Computed values

According to HSE06 hybrid DFT, the N_i[0] defect in monoclinic Ag2Cu7 (C2/m, no. 12) (27-atom cell) has a density of states within about 0.4 eV of the Fermi level of 0.212 states/eV per atom.
According to r2SCAN meta-GGA, the Sc_Nb defect (site 3 of 3) in tetragonal pentaniobium trisilicide (I4/mcm, no. 140) (10% Sc) has a density of states within about 0.4 eV of the Fermi level of 0.355 states/eV per atom.
At the optB88-vdW level, the V_Ga[0] defect in hexagonal Sc3GaO (P63/mmc, no. 194) (30-atom cell) shows a density of states within about 0.4 eV of the Fermi level of 0.973 states/eV per atom.
According to HSE12s, the V_In[0] defect (next to 6 Pt) in trigonal La2Pt3NiIn2 (P3m1, no. 156) (32-atom cell) has a density of states within about 0.4 eV of the Fermi level of 0.425 states/eV per atom.
At the DFT (PBEsol) level, the V_O[0] defect (6-fold site) in orthorhombic La2CoO4 (28-atom cell) shows a density of states within about 0.4 eV of the Fermi level of 0.299 states/eV per atom, a spin polarisation near the Fermi level of -68.00 %, a net spin moment of the cell of 7.996 μB and a largest spin moment on one atom of 1.802 μB.
At the HSEsol level, the V_Au[0] defect (next to 3 Au, 3 Ga, 3 In and 1 Sn) in monoclinic Au3InGaSn (P21/m, no. 11) (24-atom cell) shows a density of states within about 0.4 eV of the Fermi level of 0.307 states/eV per atom.
According to r2SCAN meta-GGA, the Ti_i[0] defect in orthorhombic CuAlTiS4 (Imma, no. 74) (28-atom cell) has a density of states within about 0.4 eV of the Fermi level of 0.434 states/eV per atom.
According to MGGAC, tetragonal SrPt4Ga2 (P42/mnm, no. 136) has a density of states within about 0.4 eV of the Fermi level of 0.363 states/eV per atom.
At the DFT (PBEsol) level, RhPt (P4/nmm) shows a density of states within about 0.4 eV of the Fermi level of 1.482 states/eV per atom.
At the DFT-LDA level, monoclinic Ta2ZnBr2Cl4 (C2/m, no. 12) (remark: doubtful: the average over energy may be far from the value at the Fermi level itself, and can even change the other way) shows a density of states within about 0.4 eV of the Fermi level of 0.306 states/eV per atom.
Experimentally, YFe6Ga6 (alloy, I4/mmm) has an ordered moment of 1.68 μB (for Fe, 15 K, neutron powder diffraction). At the SOGGA level, orthorhombic YFe6Ga6 (Immm, no. 71) shows a density of states within about 0.4 eV of the Fermi level of 0.582 states/eV per atom, a spin polarisation near the Fermi level of -26.94 % and a largest spin moment on one atom of 1.885 μB.
According to HSEsol, monoclinic Nb6O (C2/m, no. 12) has a density of states within about 0.4 eV of the Fermi level of 0.506 states/eV per atom.
At the DFT (PBEsol) level, Ru substituting for Co in Ti2Co6B (Fm-3m) (1 in 24) shows a density of states within about 0.4 eV of the Fermi level of 0.800 states/eV per atom, a net spin moment of the cell of 0.000 μB and a largest spin moment on one atom of 0.000 μB.
At the r2SCAN meta-GGA level, the Mn_Ir[0] defect in tetragonal BaMnIrAs2 (I-4m2, no. 119) (25-atom cell) (remark: not the ground state) shows a density of states within about 0.4 eV of the Fermi level of 0.489 states/eV per atom, a spin polarisation near the Fermi level of 27.90 %, a net spin moment of the cell of 19.43 μB and a largest spin moment on one atom of 3.918 μB.
According to DFT (PBEsol), the P_Bi defect in rhombohedral SrPd2Bi (R-3m, no. 166) (1 in 8) (remark: doubtful) has a density of states within about 0.4 eV of the Fermi level of 0.464 states/eV per atom.
According to HSE06 hybrid DFT, the Ta_Ir[0] defect (next to 6 Co, 2 Ir, 2 Ta and 2 Ti) in orthorhombic TiTaIr2Co4 (Pmm2, no. 25) (32-atom cell) has a density of states within about 0.4 eV of the Fermi level of 0.322 states/eV per atom.
According to HISS, Ga4NPAs2 (Pmm2) (remark: doubtful: the average over energy may be far from the value at the Fermi level itself, and can even change the other way) has a density of states within about 0.4 eV of the Fermi level of 0.005 states/eV per atom.
At the vdW-DF3-opt2 level, the Sc_Co[0] defect in tetragonal ScCoIn5 (P4/mmm, no. 123) (28-atom cell) shows a density of states within about 0.4 eV of the Fermi level of 0.540 states/eV per atom.
At the DFT (PBEsol) level, tetragonal Mg2Pt9Sb (P4/mmm, no. 123) shows a density of states within about 0.4 eV of the Fermi level of 0.605 states/eV per atom.
At the HSE06 hybrid DFT level, the Ca_Ti defect in NiAs-type titanium monoselenide (1 in 18) shows a density of states within about 0.4 eV of the Fermi level of 0.476 states/eV per atom.
At the r2SCAN meta-GGA level, tetragonal YMn2Ga2C (P4/mmm, no. 123) shows a density of states within about 0.4 eV of the Fermi level of 0.387 states/eV per atom, a spin polarisation near the Fermi level of 25.82 % and a largest spin moment on one atom of 2.846 μB.
At the rev-vdW-DF2 level, the S_W[0] defect (site 2 of 3) in trigonal NbW3S7Se (P3m1, no. 156) (36-atom cell) shows a density of states within about 0.4 eV of the Fermi level of 0.280 states/eV per atom.
Experimentally, V2O3 (R-3c) has an ordered moment of 1.2 μB (for V). At the DFT (PBEsol) level, karelianite (vanadium(III) oxide) shows a density of states within about 0.4 eV of the Fermi level of 0.514 states/eV per atom, a spin polarisation near the Fermi level of 22.58 % and a largest spin moment on one atom of 0.868 μB.
At the r2SCAN meta-GGA level, the As_i[0] defect in orthorhombic Co4AsSb3 (Pmm2, no. 25) (32-atom cell) (remark: doubtful: a label or description may not fit the structure that was computed) shows a density of states within about 0.4 eV of the Fermi level of 0.617 states/eV per atom.